* Ta3AlC2 MAX phase: DFT (r2SCAN) density 12.45 g/cm³, ΔE vs. competing phases -15 meV per atom, cohesive energy (E_coh) 7.77 eV atom⁻¹, electronic DOS g(E_F) 0.07 per eV per atom; vs lab value: density = 12.2 g/cm³ (theoretical density from lattice parameters)
* AuInI4 (P21/m): r2SCAN+rVV10 mean atomic volume 40.6 A^3/atom
* MnFeAl2 (P4/mmm): DFT (r2SCAN) magnetization M 0.00 μB per atom; vs lab value: MnFeAl2 (alloy, Pm-3m): saturation moment per atom = 0.4725 μB (5 K, vibrating sample magnetometry)
* SrAl2Sb2O7(10-11) surface (R-3): DFT (r2SCAN) (remark: perhaps lowered by a distortion) surface energy 1.01 J/m2
* Ca2As (I4/mmm): DFT (r2SCAN) density 3.14 g/cm³, ΔE vs. competing phases 46 meV per atom, cohesive energy (E_coh) 3.47 eV atom⁻¹, electronic DOS g(E_F) 0.17 per eV per atom
* Cs2PBr5 (I4mm): DFT (r2SCAN) shear modulus G 6 GPa, modulus of elasticity in tension 15 GPa
* LaVGe3 (P63/mmc): DFT (r2SCAN) E_f -0.64 eV atom⁻¹
* BaCo2(AsO4)2 (R-3): DFT (r2SCAN) mean atomic volume 13.1 A^3/atom; vs lab value: volume = 13.08 Å³/atom (293 K, diffraction)
* NaMgAs (P4/nmm): r2SCAN+rVV10 density 2.99 g/cm³, ΔE vs. competing phases -96 meV per atom, cohesive energy (E_coh) 2.79 eV atom⁻¹
* CoAl3O6 (R3): r2SCAN+U bulk modulus B_0 259 GPa
* Li2SnF6 (P-31m): r2SCAN+rVV10 magnetization M 0.00 μB per atom
* P4S6 (P21/m): DFT (r2SCAN) ion-clamped dielectric constant (r²SCAN) 5.02